DFT results

HSE06 run on TiPd2 (I4/mmm, #139), Na substituting for Ti, 1/9 substitution finished: substitution energy E_sub = 3.0 eV
HISS run on BaZnIn6 (P4/mmm), neutral H interstitial, 32-atom cell finished: N(E) within ~0.4 eV of EF = 0.240 states/eV per atom
PBEsol run on hexagonal YH3O3 (P63/m), (10-10) surface, 10.8 Å film finished: surface formation energy = 0.3 J m⁻²
HSE06 run on K2PdF6 (potassium hexafluoropalladate(IV)) (P-3m1, #164), neutral native Pd interstitial, simulation box of 27 atoms finished: calculated E_LUMO − E_HOMO = 1.760 eV
HSE12 run on FeCo5 (P4/mmm), (101) surface, 14.3 Å film finished: calculated bandgap = 0.0 eV
r2SCAN+SOC run on Pt2NiCuAl2 (R3m) finished: N(E) within ~0.4 eV of EF = 0.506 states/eV per atom
r2SCAN+SOC run on Sc2SbSe (P-6m2), (11-20) surface, 7.9 Å film (remark: doubtful: it includes the strain energy of another functional's geometry) finished: surface formation energy = 0.9 J m⁻²
PBEsol run on Ba2SrS3 (Immm), (100) surface, 11.0 Å film finished: ionization potential = 3.8 eV
SevenNet-l3i5 (machine-learned potential) run on Rb2OsF6 (Fm-3m, #225), neutral native F interstitial, vs. pure elements, 36 atoms/cell finished: energy of formation = -2.0 eV
GW (G₀W₀@HSE06) run on Ag2CdGeS4 (Pmn21, #31), Mo substituting for Ag, 1/8 substitution finished: calculated largest energy gap near the Fermi level = 1.076 eV, calculated E_LUMO − E_HOMO = 1.076 eV [observed: undoped Ag2CdGeS4 (Pna21): band gap = 2.32 eV (UV/vis/NIR diffuse reflectance)]
r²SCAN run on ordered Hf0.6Ti0.4S0.8Se1.2, Ga substituting for Ti (next to 1 S and 5 Se) in a sheet, 1/4 substitution (remark: doubtful: a label or description may not fit the structure that was computed) finished: average bond length at the dopant site (6 nearest neighbors) = 2.766 Å
HSE06 run on (010) Y2Cu2Ga surface (C2/c, #15), film thickness 8.1 Å finished: N(E) within ~0.2 eV of EF = 0.611 states/eV per atom